Calculated properties

We ran HSE06 on Tl₃CdMn₂Cl₉ [P-3m1] and found that its theoretical band gap Eg is 4.24 eV.
We ran r2SCAN on SrAu2Ga2 [P4/nmm] and found that its theoretical band gap Eg is 0.00 eV.
We ran HSE06 on Rb₂ZrTe₃O₁₂ [R-3m] and found that its theoretical band gap Eg is 3.55 eV.
When FrGdZnTe₃ [Cmcm] is calculated with r2SCAN+rVV10, the theoretical band gap Eg is 1.76 eV.
We ran r2SCAN+rVV10 on RbNa₂CeBr₈ [P2/m] and found that its theoretical band gap Eg is 0.00 eV.
We ran GW (G₀W₀@r2SCAN) on Bi₂Te₃ [R3m] and found that its theoretical band gap Eg is 0.79 eV. Measurements on Bi2Te3 (R-3m) find a band gap of 0.15 eV (300 K).
When pyroxene-type BiGaO₃ is calculated with HSE06, the theoretical band gap Eg is 3.11 eV.
We ran HSE06 on SrCaSn₂As₂ [P4mm] and found that its theoretical band gap Eg is 0.00 eV.
When UMn₂Ge₂ [I4/mmm] is calculated with r2SCAN, the theoretical band gap Eg is 0.00 eV. Experiment gives it a band gap of 0 eV (a metal, no gap).
We ran HSE06 on Ni3Mo2O8(TeO3) [C2/m] and found that its theoretical band gap Eg is 3.85 eV.
When Nb2MoO6 [C2/m] is calculated with HSE06, the theoretical band gap Eg is 0.69 eV.
When Eu2OCl3 [C2/m] is calculated with r2SCAN, the theoretical band gap Eg is 0.00 eV.
When Sr₁₀Nb₅O₁₄N₅ [C2/m] is calculated with HSE06, the theoretical band gap Eg is 0.00 eV.
We ran HSE06 on Na₂HI [P4/nmm] and found that its theoretical band gap Eg is 4.97 eV.
When Li₆UTi₂N₆ [P-31m] is calculated with HSE06, the theoretical band gap Eg is 0.91 eV.
When SnGeSe₂ [Pmc2₁] is calculated with r2SCAN+rVV10, the theoretical band gap Eg is 0.94 eV.
We ran r2SCAN on LaCo2Zn9 [I41/amd] and found that its theoretical band gap Eg is 0.00 eV.
We ran r2SCAN+rVV10 on KGdBeSe₃ [Cmcm] and found that its theoretical band gap Eg is 2.46 eV.
When Zr₅TaRu₆ [Immm] is calculated with r2SCAN, the theoretical band gap Eg is 0.00 eV.
When C₆H₂O₂Cl₄·3H₂O [P-1] is calculated with HSE06, the theoretical band gap Eg is 4.09 eV.
We ran r2SCAN+U on KSrUBr₆ [P-31c] and found that its theoretical band gap Eg is 2.58 eV.
When C₉H₁₀Cl₂CuN₂ [P-1] is calculated with HSE06, the theoretical band gap Eg is 3.08 eV.
When MgCdNp2O8 [Cmmm] is calculated with HSE06, the theoretical band gap Eg is 3.20 eV.
We ran HSE06 on K₃Ni₂PaO₆ [C2/m] and found that its theoretical band gap Eg is 4.79 eV.